First-principles data

Compound & Space group & Case & experiment & Method & Remark & Calculated smallest direct gap [eV] \\
\hline
gallium oxide & - & (0001)-oriented slab, thickness of about 9 Å, with substitution of the outermost Ga by Sc & - & PBEsol & - & 2.762 \\
Sc4SeTe5 & Cm & sheet, 2 layers & - & rVV10 & - & 0.411 \\
sodium bismuth sulfide & R-3m, rhombohedral & (11-20) facet, 6.1 Å thin film & NaBiS2 (alloy, Fm-3m): band gap = 1.4 eV (nanostructure, optical absorption) & optB88-vdW & - & 0.446 \\
AgCuIn2S4 & I-4, tetragonal & (100) facet, 8.4 Å thin film & - & HSE06 & - & 1.621 \\
Ge2STe & Cm & (010) surface, 4.0 Å film & - & HSE06@PBE & - & 1.854 \\
YScN2 & C2/m & (010) surface, 5.0 Å film & - & HSEsol & doubtful: the step to a band edge, which was taken from another method's bands, may not hold here & 1.099 \\
BaSrO2 & P4/mmm & (110) surface, 13.6 Å film & - & optB88-vdW & - & 1.919 \\
BiLi2NbO6 & R-3, rhombohedral & (11-20) facet, 10.5 Å thin film & - & HSE06@PBE & - & 2.381 \\
CdSSeZn & P3m1, trigonal & (11-20) facet, 6.1 Å thin film & Cd0.5Zn0.5S0.5Se0.5 (wurtzite, P63mc): band gap = 2.45 eV (film, 300 K, optical transmission) & HSE06@PBE & - & 2.871 \\
matlockite-type BaFCl & P4/nmm & (100) surface, 8.9 Å film & - & HSE06@PBE & - & 6.362 \\
NbS2Cl2 & C2/m & sheet, 1 layer & - & LDA & - & 1.589 \\
Ge2Si3 & C2/m, monoclinic & (001) facet, H-terminated 5.3 Å slab & - & PBEsol & - & 2.113 \\
BeO2Zn & I-42d, tetragonal & (110) facet, 9.1 Å thin film & - & LDA & - & 2.850 \\
HfSe4Zr & P2/c, monoclinic & - & - & HSE06@PBE & - & 1.403 \\
In2PSb & R3m, rhombohedral & (11-20) facet, 6.7 Å thin film & - & PBE & - & 0.683 \\
In2AlAs3 & I-4m2 & (100) surface, 8.5 Å film & - & PBEsol & - & 0.944 \\